Relaxed structures from a DFT study of interstitial Ar in YF3 (Pnma)

They can include metastable forms and reference structures, such as a clean host or a free molecule. Learned potentials proposed many of the starting structures, and made any amorphous part.

A periodic cell (ArF72Y24, charge -4), relaxed in r2SCAN with forces of up to 0.39 eV/Å left:
97
Lattice="6.3732 -6.8609 4.3766 -6.3732 -6.8609 -4.3766 6.3732 0 -8.7532" pbc="T T T"
F 2.027 -6.435 -11.426
Y 2.305 -8.578 -10.565
F 4.134 -9.855 -10.283
F 0.966 -7.222 -9.363
F 2.977 -5.143 -9.111
Y 5.524 -1.745 -8.984
Y 5.468 -8.544 -8.944
Y 0.737 -5.149 -8.473
F 3.332 -8.22 -8.355
F -1.071 -6.422 -8.166
F 5.29 -10.674 -8.125
F 5.415 -6.437 -8.043
F 5.403 -3.867 -8.001
F 2.61 -10.344 -7.739
F 0.186 -8.413 -7.237
F 8.479 -6.469 -7.078
F 1.998 -6.367 -7.092
F 8.436 -3.864 -7.063
F 2.034 -3.817 -7.118
F 8.416 -10.722 -7.036
Y 3.821 -5.205 -6.955
F 6.504 -8.551 -6.909
F 6.482 -1.724 -6.943
Y 3.881 -11.935 -6.751
Y 2.277 -1.68 -6.269
Y 8.699 -8.576 -6.21
F 6.152 -11.985 -6.128
Y 2.164 -8.834 -6.116
F -0.187 -5.097 -6.126
F 4.276 -9.826 -5.954
F 4.138 -3.035 -5.999
F 4.176 -0.415 -6.044
F -2.106 -7.321 -5.943
F 4.185 -7.217 -5.935
Ar 6.375 -5.258 -5.829
F 0.788 -7.26 -5.119
F 0.929 -2.972 -4.988
F 7.388 -9.906 -4.899
F -5.361 -7.318 -4.856
F 2.96 -5.091 -4.911
F 7.245 -2.957 -4.912
F 7.458 -7.432 -4.809
F 9.539 -5.332 -4.744
Y 5.451 -1.666 -4.687
Y 5.549 -8.508 -4.613
F -3.355 -5.203 -4.65
F 3.267 -12.063 -4.475
Y -0.865 -8.68 -4.535
Y 0.969 -11.773 -4.292
Y 0.853 -5.165 -4.161
F 1.312 -9.381 -4.02
F 3.31 -1.524 -4.004
F -3.136 -8.558 -3.889
F 9.713 -8.637 -3.912
F 3.606 -8.824 -3.773
F 5.364 -10.698 -3.727
F 11.695 -6.504 -3.749
F -1.009 -6.364 -3.741
F 5.223 -6.401 -3.695
F -0.987 -3.858 -3.711
F 5.088 -3.756 -3.667
F -0.98 -10.701 -3.637
F 2.328 -6.834 -3.307
Y 7.134 -4.644 -3.143
F 2.286 -3.552 -3.098
F 8.454 -6.491 -2.736
F 2.126 -13.319 -2.613
F 6.422 -8.503 -2.507
Y -2.462 -5.147 -2.492
F 0.11 -1.743 -2.527
Y 4.017 -12.042 -2.359
F 2.12 -10.9 -2.445
Y 3.78 -5.204 -2.432
F -0.087 -8.468 -2.332
Y 2.246 -8.696 -2.003
F 1.522 -5.291 -1.926
Y 2.341 -1.663 -1.908
F -2.23 -7.254 -1.654
F -0.284 -12.014 -1.556
F 4.198 -9.91 -1.486
F 3.985 -7.324 -1.489
F 5.793 -5.406 -1.521
F -2.209 -3.041 -1.544
F 4.074 -3.04 -1.477
F -0.689 -5.129 -1.372
F 1.051 -3.019 -0.583
F 1 -9.864 -0.452
F 1.106 -7.351 -0.502
F 7.422 -7.255 -0.49
Y 5.484 -8.499 -0.207
F 3.215 -5.13 -0.187
Y 0.927 -5.169 0.125
Y 0.726 -12.015 0.353
F 3.367 -8.663 0.569
F 5.351 -6.47 0.701
Y 4.027 -5.182 2.019
F 4.232 -7.37 2.783

A periodic cell (ArF72Y24, charge +2), relaxed in r2SCAN with forces of up to 0.36 eV/Å left:
97
Lattice="6.3732 -6.8609 4.3766 -6.3732 -6.8609 -4.3766 6.3732 0 -8.7532" pbc="T T T"
F 2.005 -6.421 -11.468
Y 2.262 -8.617 -10.709
F 1.056 -7.348 -9.262
F 3.035 -5.149 -9.21
Y 5.625 -1.771 -8.949
F 3.358 -8.624 -8.473
Y 0.862 -5.192 -8.523
F 5.239 -10.708 -8.307
F 5.245 -6.566 -8.214
F -1.05 -6.462 -8.247
F 5.395 -3.92 -8.133
F 2.177 -10.771 -7.119
F 8.468 -10.662 -7.079
F 2.174 -6.465 -7.106
F 2.146 -3.917 -7.068
Ar 6.407 -8.645 -6.961
F 8.553 -6.577 -7.006
F 8.491 -3.971 -6.984
F 0.14 -8.637 -6.933
F 6.469 -1.747 -6.888
Y 4.029 -12.047 -6.808
Y 4.029 -5.189 -6.82
Y 2.399 -8.642 -6.363
F -0.123 -5.215 -6.267
F 6.227 -11.945 -6.202
F 6.259 -5.298 -6.161
Y 2.382 -1.755 -6.214
Y 8.953 -8.642 -6.062
F 4.246 -9.896 -5.953
F -2.077 -7.29 -6.026
F 4.25 -3.052 -5.99
F 4.238 -0.48 -5.988
F 4.24 -7.341 -5.931
F 1.117 -7.384 -4.967
F 1.102 -9.915 -4.933
F -5.331 -7.278 -4.871
F 1.093 -3.071 -4.876
F 7.409 -3.048 -4.89
F 7.409 -9.859 -4.833
F 7.402 -7.391 -4.83
F -3.358 -5.165 -4.751
F 9.432 -5.246 -4.769
F 3.063 -12.044 -4.728
Y -0.79 -8.641 -4.715
F 3.119 -5.151 -4.745
Y 5.525 -1.768 -4.595
Y 0.931 -5.263 -4.373
Y 5.436 -8.62 -4.322
Y 0.865 -12.035 -4.092
Y 7.243 -5.202 -4.078
F -3.028 -8.552 -4.014
F -1.037 -10.777 -3.896
F 3.291 -8.638 -3.894
F 9.776 -8.645 -3.941
F 3.316 -1.792 -3.917
F 5.326 -10.779 -3.811
F -0.929 -6.458 -3.824
F 5.334 -6.466 -3.762
F 11.697 -6.459 -3.798
F -0.988 -3.976 -3.839
F 5.341 -3.933 -3.8
F 2.206 -6.468 -2.755
F 2.141 -13.299 -2.664
F 2.137 -10.743 -2.676
F 8.521 -6.486 -2.681
F 2.145 -3.847 -2.729
F 0.166 -8.599 -2.639
Y -2.495 -5.167 -2.615
Y 4.018 -12.035 -2.487
F 0.209 -1.808 -2.491
F 6.529 -8.622 -2.425
Y 4.096 -5.221 -2.373
F 0.708 -4.645 -2.045
F -0.144 -12.002 -1.806
F -2.182 -9.896 -1.831
Y 2.393 -8.608 -1.848
F -2.249 -7.298 -1.814
F 6.28 -5.204 -1.774
Y 2.386 -1.646 -1.818
F 4.2 -3.045 -1.658
F 4.275 -9.9 -1.62
F 4.279 -7.361 -1.597
F -2.01 -3.104 -1.624
F -0.567 -5.504 -1.365
Y -0.927 -8.6 -0.662
F 1.001 -9.849 -0.544
F 1.039 -7.307 -0.526
F 7.467 -7.35 -0.444
F 1.162 -2.987 -0.36
F 3.03 -5.211 -0.319
Y 5.578 -8.643 -0.168
Y 0.761 -11.99 0.264
F 3.384 -8.645 0.497
Y 0.876 -5.23 0.48
F 5.349 -6.481 0.557
Y 4.058 -5.221 1.925
F 4.379 -7.352 2.768

A periodic cell (ArF72Y24, charge -2), relaxed in r2SCAN with forces of up to 0.23 eV/Å left:
97
Lattice="6.3732 -6.8609 4.3766 -6.3732 -6.8609 -4.3766 6.3732 0 -8.7532" pbc="T T T"
F 2.001 -6.431 -11.59
Y 2.313 -8.611 -10.944
F 3.986 -10.048 -10.311
F 3.35 -7.191 -9.637
F 0.945 -7.268 -9.421
F 3.009 -4.874 -9.139
Y 5.618 -1.766 -9.032
Y 0.887 -5.204 -8.468
F 5.254 -10.906 -8.279
F -1.048 -6.455 -8.208
F 5.381 -3.946 -8.245
F 3.664 -8.837 -7.989
F 5.468 -6.534 -7.886
F 2.238 -6.489 -7.155
F 8.401 -4.039 -7.178
F 2.166 -10.816 -7.053
F 8.5 -10.706 -7.098
Ar 6.341 -8.837 -7.051
F 0.337 -8.567 -7.112
F 8.506 -6.59 -7.086
F 2.142 -3.885 -6.995
F 6.438 -1.804 -6.977
Y 4.055 -12.04 -6.803
Y 4.082 -5.2 -6.822
Y 2.384 -8.643 -6.244
F -0.048 -5.172 -6.209
Y 2.424 -1.735 -6.216
F 6.228 -11.945 -6.137
Y 8.896 -8.661 -6.131
F -2.1 -7.299 -6.021
F 6.168 -5.11 -5.996
F 4.274 -3.038 -6.018
F 4.293 -0.454 -6.043
F 4.24 -9.984 -5.783
F 4.253 -7.355 -5.805
F -5.335 -7.286 -4.978
F 1.017 -9.899 -4.879
F 7.37 -7.382 -4.909
F 1.104 -7.305 -4.915
F 7.55 -3.019 -4.936
F 7.404 -9.849 -4.815
F 9.393 -5.334 -4.777
F -3.336 -5.164 -4.775
F 3.153 -5.221 -4.796
F 1.116 -2.986 -4.832
F 3.048 -12.078 -4.727
Y 5.631 -1.756 -4.658
Y -0.951 -8.51 -4.422
F -3.242 -8.727 -4.277
Y 5.457 -8.615 -4.348
Y 0.845 -11.994 -4.05
Y 7.263 -5.162 -4.104
Y 0.981 -5.149 -4.143
F 9.748 -8.631 -3.972
F -0.932 -6.284 -3.962
F 3.41 -1.638 -4.038
F 3.298 -8.645 -3.851
F -1.069 -3.878 -3.87
F -1.096 -10.74 -3.751
F 11.726 -6.519 -3.807
F 5.41 -3.873 -3.798
F 5.374 -10.778 -3.745
F 5.401 -6.455 -3.709
F 2.527 -3.763 -2.925
F 2.167 -13.306 -2.698
F 2.192 -10.771 -2.671
F 8.529 -6.516 -2.709
F 2.279 -6.447 -2.696
F 0.379 -8.598 -2.637
F 0.192 -1.738 -2.573
Y -2.435 -5.332 -2.528
Y 4.074 -12.064 -2.426
F 6.572 -8.618 -2.443
Y 4.141 -5.14 -2.386
F 0.546 -4.634 -2.072
Y 2.408 -1.747 -1.992
F -0.157 -12.058 -1.846
Y 2.411 -8.626 -1.791
F 6.307 -5.185 -1.733
F -2.02 -3.033 -1.671
F 4.307 -9.889 -1.65
F 4.321 -7.36 -1.612
F 4.421 -2.991 -1.643
F -0.855 -6.185 -1.379
Y -1.116 -8.316 -0.863
F 0.986 -9.905 -0.581
F 1.117 -7.373 -0.511
F 7.462 -7.309 -0.466
F 1.091 -2.959 -0.5
F 3.085 -5.206 -0.39
Y 5.577 -8.63 -0.196
Y 0.805 -5.23 0.042
Y 0.777 -11.991 0.199
F 3.368 -8.635 0.451
F 5.321 -6.458 0.534
Y 3.947 -5.224 1.898
F 4.32 -7.336 2.73

A periodic cell (ArF72Y24, charge -3, atomic moments summing to 0.7 μB), relaxed in r2SCAN with forces of up to 0.24 eV/Å left:
97
Lattice="6.3732 -6.8609 4.3766 -6.3732 -6.8609 -4.3766 6.3732 0 -8.7532" pbc="T T T"
F 2.019 -6.436 -11.416
Y 2.302 -8.583 -10.562
F 4.141 -9.856 -10.277
F 0.969 -7.252 -9.313
F 2.97 -5.147 -9.102
Y 5.53 -1.746 -8.983
Y 5.48 -8.54 -8.941
Y 0.74 -5.151 -8.469
F 3.337 -8.258 -8.308
F 5.315 -10.68 -8.125
F -1.061 -6.45 -8.143
F 5.403 -6.439 -8.039
F 5.406 -3.863 -8.003
F 2.609 -10.379 -7.66
F 0.183 -8.561 -7.147
F 8.483 -6.461 -7.074
F 2.003 -6.396 -7.088
F 8.44 -3.858 -7.06
F 2.034 -3.824 -7.11
F 8.414 -10.717 -7.043
Y 3.826 -5.189 -6.958
F 6.501 -8.542 -6.894
F 6.484 -1.722 -6.929
Y 3.95 -11.967 -6.789
Y 2.284 -1.687 -6.265
Y 8.704 -8.569 -6.207
F 6.157 -12.001 -6.122
Y 2.242 -8.737 -6.133
F -0.197 -5.085 -6.133
F 4.278 -9.844 -5.957
F 4.145 -3.036 -5.99
F 4.199 -0.423 -6.041
F -2.128 -7.3 -5.945
F 4.159 -7.24 -5.921
Ar 6.371 -5.259 -5.838
F 0.768 -7.238 -5.137
F 0.928 -2.97 -4.979
F 7.392 -9.909 -4.895
F -5.351 -7.313 -4.87
F 2.956 -5.096 -4.918
F 7.268 -2.974 -4.887
F 7.468 -7.425 -4.785
F 9.552 -5.32 -4.723
F -3.356 -5.199 -4.667
Y 5.459 -1.688 -4.668
Y 5.564 -8.517 -4.601
F 3.246 -12.044 -4.535
Y -0.902 -8.621 -4.509
Y 0.929 -11.858 -4.228
Y 0.843 -5.148 -4.163
F 1.255 -9.372 -4.091
F 3.31 -1.519 -4.01
F 9.721 -8.626 -3.901
F -3.116 -8.54 -3.872
F 3.572 -8.823 -3.828
F -0.973 -10.682 -3.663
F 5.353 -10.706 -3.743
F 11.711 -6.485 -3.748
F -1.025 -6.374 -3.737
F 5.247 -6.404 -3.68
F -1.007 -3.864 -3.723
F 5.101 -3.779 -3.67
F 2.314 -6.833 -3.324
Y 7.13 -4.676 -3.149
F 2.303 -3.552 -3.098
F 2.113 -13.306 -2.653
F 8.472 -6.463 -2.698
F 2.105 -10.886 -2.492
F 6.425 -8.515 -2.504
Y -2.471 -5.143 -2.483
F 0.109 -1.745 -2.537
Y 4.011 -12.025 -2.384
Y 3.768 -5.207 -2.433
F -0.098 -8.458 -2.347
Y 2.228 -8.688 -2.038
F 1.519 -5.289 -1.933
Y 2.334 -1.662 -1.926
F -0.271 -12.005 -1.583
F -2.241 -7.259 -1.627
F 4.177 -9.9 -1.514
F 3.977 -7.326 -1.502
F 5.766 -5.339 -1.506
F -2.21 -3.038 -1.536
F 4.103 -3.005 -1.483
F -0.69 -5.132 -1.376
F 1.061 -3.013 -0.582
F 1.006 -9.858 -0.474
F 1.103 -7.349 -0.51
F 7.403 -7.262 -0.501
Y 5.463 -8.515 -0.209
F 3.215 -5.117 -0.191
Y 0.927 -5.168 0.121
Y 0.759 -12.009 0.326
F 3.372 -8.655 0.577
F 5.361 -6.457 0.693
Y 4.02 -5.174 2.018
F 4.24 -7.357 2.789

A periodic cell (ArF72Y24, charge -1, atomic moments summing to 0.7 μB), relaxed in r2SCAN with forces of up to 0.24 eV/Å left:
97
Lattice="6.3732 -6.8609 4.3766 -6.3732 -6.8609 -4.3766 6.3732 0 -8.7532" pbc="T T T"
F 1.944 -6.377 -11.596
Y 2.079 -8.725 -11.006
F 3.527 -7.359 -10.266
F 1.021 -7.333 -9.4
F 3.025 -5.063 -9.193
Y 5.598 -1.77 -9.061
Y 0.895 -5.203 -8.486
F 5.204 -10.861 -8.318
F -1.003 -6.447 -8.216
F 5.381 -3.938 -8.248
F 3.616 -8.662 -8.14
F 5.432 -6.508 -7.922
F 2.231 -6.481 -7.162
F 2.195 -10.775 -7.122
F 8.478 -10.667 -7.101
F 0.306 -8.576 -7.056
F 8.511 -6.61 -7.085
F 8.328 -4.11 -7.126
F 2.174 -3.888 -7.061
Ar 6.328 -8.806 -7.046
F 6.294 -1.78 -6.941
Y 4.044 -12.04 -6.807
Y -2.277 -5.199 -6.787
Y 4.076 -5.201 -6.775
Y 2.419 -8.616 -6.302
F 6.213 -11.952 -6.154
F -0.051 -5.177 -6.167
Y 2.417 -1.746 -6.214
Y 8.87 -8.63 -6.128
F -2.036 -7.315 -6.056
F 6.135 -5.13 -5.961
F 4.25 -3.045 -5.968
F 4.262 -0.448 -6.003
F 4.231 -9.949 -5.833
F 4.253 -7.345 -5.812
F 7.465 -3.027 -4.952
F 1.099 -9.915 -4.919
F 7.36 -7.382 -4.891
F -5.348 -7.283 -4.947
F 1.132 -7.285 -4.916
F 7.418 -9.862 -4.829
F 9.371 -5.321 -4.809
F 3.103 -5.218 -4.759
F -3.328 -5.143 -4.759
F 1.118 -3.02 -4.838
F 3.068 -12.072 -4.723
Y 5.574 -1.741 -4.595
Y -0.789 -8.564 -4.499
Y 5.455 -8.616 -4.336
F -3.092 -8.497 -4.109
Y 0.941 -5.152 -4.075
Y 7.244 -5.176 -4.082
Y 0.88 -12.009 -4.044
F 9.75 -8.623 -3.982
F 3.384 -1.649 -3.982
F -1.014 -6.377 -3.892
F -1.076 -3.905 -3.867
F -1.03 -10.755 -3.766
F 5.379 -10.784 -3.759
F 3.322 -8.616 -3.827
F 11.693 -6.511 -3.821
F 5.379 -6.455 -3.699
F 5.383 -3.861 -3.75
F 2.484 -3.759 -2.844
F 2.184 -13.311 -2.661
F 2.219 -10.776 -2.655
F 0.521 -8.597 -2.688
F 8.527 -6.505 -2.702
F 2.225 -6.406 -2.613
Y -2.454 -5.232 -2.528
F 0.207 -1.781 -2.523
F 6.579 -8.611 -2.437
Y 4.124 -5.145 -2.368
F 0.451 -4.502 -1.993
Y 2.445 -1.723 -1.901
F -0.165 -12.058 -1.84
Y 2.475 -8.638 -1.764
F -2.446 -9.987 -1.714
F 6.316 -5.177 -1.728
F -2.068 -3.074 -1.659
F 4.357 -9.89 -1.645
F 4.333 -7.343 -1.586
F 4.37 -2.997 -1.562
F -0.814 -6.257 -1.448
Y -1.02 -8.435 -0.945
F 0.958 -9.899 -0.595
F 1.129 -7.414 -0.475
F 7.482 -7.322 -0.448
F 3.088 -5.188 -0.348
F 1.19 -2.872 -0.316
Y 5.604 -8.626 -0.185
Y 0.783 -5.269 0.035
Y 0.751 -11.978 0.205
F 3.399 -8.656 0.463
F 5.348 -6.468 0.546
Y 3.951 -5.23 1.884
F 4.328 -7.353 2.709

A periodic cell (ArF144Y48), relaxed in r2SCAN:
193
Lattice="0 -13.7217 0 12.7464 -6.8609 0 0 -6.8609 13.1298" pbc="T T T"
F 3.238 -15.491 0.244
Y 7.226 -11.957 0.232
Y 0.785 -11.998 0.265
F 5.164 -10.727 0.347
Y 0.789 -5.175 0.25
Y 7.18 -5.138 0.273
F 9.668 -15.422 0.389
F 3.27 -8.584 0.357
F 9.686 -8.506 0.351
F 11.648 -20.147 0.523
F 11.634 -17.58 0.541
F 5.336 -13.27 0.498
F 11.655 -13.311 0.54
F 11.659 -10.735 0.523
F 5.267 -6.419 0.502
F 5.289 -3.841 0.513
F 8.719 -10.639 1.515
F 8.494 -17.58 1.647
F 1.977 -13.249 1.64
F 2.104 -6.465 1.641
F 2.042 -3.93 1.64
F 6.495 -15.407 1.716
F 8.453 -13.256 1.711
F 2.114 -10.722 1.655
F 8.488 -6.416 1.669
F 0.106 -8.592 1.819
F 6.497 -8.558 1.814
F 12.724 -8.574 1.785
Y 10.37 -18.876 1.931
Y 4.028 -12.014 1.882
Y 10.4 -12.014 1.93
Y 3.985 -5.165 1.91
F 6.551 -11.327 2.244
Y 2.129 -15.503 2.273
F 3.902 -14.322 2.387
Y 8.723 -8.57 2.45
Y 8.722 -15.457 2.459
Y 2.328 -8.592 2.464
F 6.206 -5.169 2.535
F 12.556 -18.856 2.594
F 4.105 -16.74 2.635
F 12.585 -12.031 2.578
F 10.581 -16.726 2.745
F 10.576 -14.179 2.737
F 4.225 -9.864 2.683
F 4.229 -7.313 2.693
F 10.578 -7.279 2.747
F 10.621 -9.853 2.772
F 5.592 -13.093 3.11
Y 5.386 -15.233 3.696
F 7.316 -16.727 3.771
F 1.029 -14.199 3.835
F 7.42 -7.269 3.844
F 1.004 -3.012 3.823
F 7.527 -14.272 3.927
F 1.058 -9.877 3.86
F 7.5 -9.789 3.912
F 1.036 -7.31 3.859
F 9.392 -18.838 4.008
F 3.066 -12.08 3.973
F 9.398 -12.014 3.981
F 2.982 -5.196 3.959
Y 11.904 -15.456 4.122
Y 5.548 -8.597 4.082
Y 11.869 -8.575 4.147
Y 7.169 -12.05 4.432
Y 7.169 -18.851 4.625
Y 0.856 -12.032 4.63
F 3.333 -8.589 4.743
Y 0.802 -5.163 4.654
F 5.209 -17.65 4.799
F 3.416 -15.382 4.789
F 5.333 -10.802 4.844
F 9.694 -8.556 4.792
F 11.691 -20.148 4.912
F 11.704 -17.599 4.916
F 9.763 -15.464 4.88
F 11.66 -13.297 4.899
F 11.668 -10.733 4.92
F 5.31 -6.461 4.903
F 5.457 -13.451 5.318
F 8.479 -20.121 6.04
F 2.121 -17.58 5.996
F 2.142 -13.305 6.043
F 2.151 -10.751 6.024
F 8.455 -10.768 6.027
F 2.115 -6.435 6.036
F 8.518 -17.524 6.071
Ar 6.361 -15.747 6.147
F 8.5 -13.341 6.074
F 0.111 -15.443 6.191
F 0.157 -8.583 6.185
F 6.487 -8.593 6.176
Y 3.998 -18.87 6.269
Y 10.386 -18.873 6.284
Y 4.053 -12.04 6.342
Y 10.346 -11.997 6.278
Y 2.336 -15.447 6.808
Y 2.362 -8.592 6.809
Y 8.688 -8.588 6.814
F 6.217 -18.799 6.921
F 12.584 -12.015 6.944
F 12.599 -18.881 6.955
Y 8.904 -15.408 7.004
F 10.583 -21.016 7.087
F 10.691 -16.733 7.138
F 10.696 -14.128 7.135
F 6.17 -11.901 7.082
F 4.244 -9.861 7.064
F 10.573 -9.864 7.088
F 4.227 -7.292 7.079
F 4.173 -16.75 7.195
F 4.176 -14.19 7.281
F 7.405 -20.999 8.199
F 1.028 -16.734 8.203
F 1.037 -14.163 8.219
F 7.306 -14.196 8.207
F 1.081 -9.875 8.22
F 1.08 -7.303 8.226
F 7.405 -16.674 8.322
F 7.434 -9.831 8.252
F 3.018 -18.877 8.37
F 9.413 -18.829 8.37
F 3.04 -11.992 8.4
F 9.405 -12.039 8.376
Y 11.888 -22.303 8.472
Y 11.988 -15.441 8.505
Y 5.523 -8.577 8.463
Y 5.376 -15.433 8.793
Y 0.82 -18.863 9.012
Y 7.197 -18.867 9.017
Y 0.826 -12.026 9.016
Y 7.187 -11.991 9.027
F 9.692 -22.298 9.137
F 3.322 -8.588 9.128
F 3.194 -15.461 9.198
F 9.733 -15.426 9.154
F 11.665 -24.449 9.269
F 11.674 -20.153 9.265
F 5.299 -20.147 9.255
F 5.299 -17.613 9.295
F 11.716 -17.579 9.304
F 11.714 -13.301 9.298
F 5.305 -10.7 9.304
F 5.298 -13.263 9.357
F 2.098 -20.161 10.415
F 8.495 -20.155 10.379
F 2.084 -17.6 10.437
F 8.482 -17.58 10.447
F 2.097 -13.284 10.437
F 8.473 -13.322 10.398
F 2.087 -10.724 10.437
F 8.491 -10.729 10.412
F 6.493 -22.279 10.549
F 0.103 -15.448 10.551
F 0.127 -8.591 10.567
Y 3.99 -18.875 10.674
Y 10.378 -18.877 10.652
F 6.499 -15.424 10.667
Y 3.992 -11.983 10.69
Y 10.373 -12.007 10.659
Y 8.709 -22.294 11.196
Y 2.283 -15.441 11.249
Y 2.327 -8.578 11.201
F 12.562 -25.721 11.33
F 6.224 -18.871 11.287
F 12.57 -18.884 11.329
Y 8.716 -15.426 11.265
F 6.213 -11.99 11.342
F 4.226 -21.006 11.436
F 4.216 -16.666 11.365
F 4.211 -14.163 11.447
F 10.604 -14.151 11.437
F 4.231 -9.854 11.427
F 10.584 -23.588 11.473
F 10.6 -21.027 11.454
F 10.589 -16.725 11.465
F 7.409 -23.574 12.587
F 7.428 -21.009 12.583
F 0.997 -16.718 12.62
F 7.397 -16.685 12.637
F 0.994 -14.165 12.608
F 7.399 -14.141 12.633
F 1.012 -9.856 12.628
F 1.006 -7.309 12.602
F 2.987 -18.896 12.72
F 9.417 -18.929 12.701
F 3.012 -12.008 12.746
F 9.381 -12.022 12.724
Y 5.523 -22.284 12.776
Y 11.871 -15.436 12.825
Y 11.859 -22.308 12.872
Y 5.485 -15.434 12.894

A periodic cell (ArF144Y48, charge +2), relaxed in r2SCAN:
193
Lattice="0 -13.7217 0 12.7464 -6.8609 0 0 -6.8609 13.1298" pbc="T T T"
Y 0.749 -11.999 0.236
F 3.304 -15.418 0.313
Y 0.825 -5.153 0.25
Y 7.215 -5.13 0.265
F 9.704 -15.44 0.381
F 3.325 -8.605 0.384
F 9.674 -8.607 0.425
F 11.648 -20.148 0.531
F 11.647 -17.567 0.524
F 5.419 -13.263 0.527
F 11.678 -13.292 0.538
F 5.363 -10.783 0.509
F 5.326 -6.441 0.522
F 5.319 -3.863 0.478
F 11.688 -10.73 0.555
F 2.013 -13.277 1.612
F 8.545 -13.282 1.564
F 2.051 -10.692 1.619
F 8.493 -10.659 1.605
F 2.126 -6.447 1.65
F 2.078 -3.888 1.645
F 8.498 -17.551 1.664
F 6.513 -15.418 1.719
Y 3.859 -11.974 1.749
F 8.5 -6.391 1.693
F 0.127 -8.567 1.813
F 0.059 -1.723 1.81
Y 10.385 -18.835 1.932
F 6.536 -8.606 1.853
Y 4.006 -5.177 1.877
Y 10.441 -12.034 1.955
F 7.054 -11.466 2.292
Y 2.237 -15.448 2.365
Y 8.755 -15.41 2.448
F 4.16 -16.715 2.542
F 4.12 -14.127 2.539
Y 2.339 -8.573 2.47
Y 8.726 -8.475 2.543
F 12.576 -18.847 2.569
F 12.605 -12.024 2.581
F 6.214 -5.102 2.562
F 10.6 -16.692 2.74
F 4.245 -9.895 2.679
F 10.542 -9.865 2.731
F 4.252 -7.313 2.699
F 10.614 -7.266 2.736
F 10.609 -14.145 2.751
F 5.808 -12.304 2.977
Y 5.44 -15.422 3.702
F 7.397 -16.658 3.814
F 1.04 -14.165 3.823
F 7.407 -14.11 3.817
F 1.039 -2.993 3.83
F 3.024 -12.006 3.901
F 1.06 -9.856 3.853
F 1.063 -7.29 3.859
F 7.405 -7.243 3.875
F 9.402 -18.836 4.008
F 9.375 -12.013 4.008
F 7.482 -9.812 3.964
F 3.049 -5.137 3.952
Y 11.924 -15.435 4.132
Y 5.531 -8.574 4.126
Y 11.901 -8.574 4.124
Y 7.202 -18.818 4.641
Y 0.844 -12.008 4.619
Y 0.857 -5.141 4.633
F 3.364 -15.436 4.659
F 3.339 -8.589 4.741
F 5.274 -17.513 4.809
Y 7.261 -12.01 4.841
F 9.697 -8.534 4.777
F 11.697 -20.148 4.896
F 11.698 -17.583 4.897
F 9.738 -15.418 4.856
F 5.259 -13.372 4.9
F 11.701 -13.275 4.908
F 5.357 -10.738 4.947
F 11.686 -10.728 4.886
F 5.317 -6.393 4.89
F 2.165 -17.561 5.999
F 2.17 -13.302 5.987
F 2.153 -10.737 6.016
F 2.157 -6.409 6.022
F 8.495 -20.104 6.058
F 8.536 -17.501 6.078
Ar 6.418 -15.462 6.141
F 8.559 -13.349 6.117
F 8.55 -10.748 6.116
F 0.156 -15.431 6.161
F 0.185 -8.574 6.183
F 6.518 -8.559 6.196
Y 10.418 -18.869 6.276
Y 4.029 -18.841 6.269
Y 4.003 -12.012 6.3
Y 10.462 -11.993 6.333
Y 2.37 -15.433 6.784
Y 2.379 -8.568 6.814
F 12.63 -18.871 6.934
F 6.247 -18.778 6.895
F 6.259 -12.077 6.943
F 12.648 -11.988 6.935
Y 8.732 -8.553 6.853
Y 8.965 -15.441 7.034
F 10.619 -21 7.082
F 10.739 -16.738 7.134
F 10.746 -14.137 7.139
F 4.25 -9.866 7.081
F 10.642 -9.838 7.075
F 4.256 -7.285 7.058
F 4.246 -16.7 7.151
F 4.249 -14.155 7.173
F 7.443 -21.002 8.232
F 1.074 -16.714 8.193
F 1.085 -14.15 8.191
F 1.12 -9.863 8.224
F 7.431 -9.865 8.226
F 1.106 -7.277 8.22
F 7.404 -16.666 8.273
F 7.388 -14.196 8.267
F 3.052 -18.86 8.362
F 9.44 -18.826 8.365
F 3.06 -12.007 8.368
F 9.437 -12.045 8.386
Y 11.941 -22.289 8.467
Y 12.033 -15.438 8.521
Y 5.537 -8.577 8.463
Y 5.415 -15.428 8.789
Y 7.226 -18.857 8.973
Y 0.841 -18.845 9.013
Y 0.863 -12.021 9.009
F 9.708 -22.288 9.11
Y 7.218 -12.01 9.054
F 3.346 -8.562 9.136
F 5.32 -20.139 9.217
F 3.254 -15.442 9.19
F 9.773 -15.44 9.168
F 11.692 -24.446 9.252
F 11.711 -20.147 9.256
F 5.314 -17.6 9.28
F 11.75 -17.576 9.297
F 5.316 -13.267 9.325
F 11.735 -13.295 9.304
F 5.328 -10.736 9.264
F 2.11 -20.15 10.416
F 8.501 -20.116 10.425
F 2.12 -17.581 10.419
F 8.496 -17.579 10.433
F 2.143 -13.29 10.429
F 8.505 -13.312 10.429
F 2.128 -10.726 10.429
F 8.519 -10.734 10.4
F 6.508 -22.302 10.533
F 0.145 -15.426 10.542
Y 3.984 -18.88 10.605
Y 10.427 -18.86 10.631
F 0.159 -8.583 10.574
F 6.522 -15.435 10.672
Y 4.02 -11.995 10.684
Y 10.402 -12.013 10.665
Y 8.746 -22.318 11.164
F 6.213 -18.889 11.21
Y 2.348 -8.57 11.211
F 12.587 -25.712 11.315
F 12.604 -18.88 11.329
Y 2.327 -15.44 11.257
Y 8.746 -15.43 11.269
F 6.248 -12.007 11.323
F 10.623 -23.58 11.446
F 4.255 -20.985 11.447
F 4.261 -16.729 11.449
F 4.243 -9.851 11.428
F 10.607 -21.006 11.453
F 10.621 -16.717 11.472
F 4.259 -14.184 11.457
F 10.616 -14.158 11.488
F 7.447 -21.061 12.533
F 7.436 -23.583 12.569
F 1.013 -16.722 12.592
F 7.434 -16.734 12.602
F 1.042 -14.156 12.614
F 1.044 -9.85 12.617
F 1.014 -7.294 12.595
F 3.012 -18.866 12.72
F 9.481 -18.822 12.724
F 7.442 -14.166 12.657
F 9.41 -12 12.74
Y 5.537 -22.313 12.771
F 3.054 -12.015 12.751
Y 11.895 -22.287 12.859
Y 5.535 -15.451 12.913
Y 11.895 -15.447 12.865
Y 7.285 -18.928 13.093
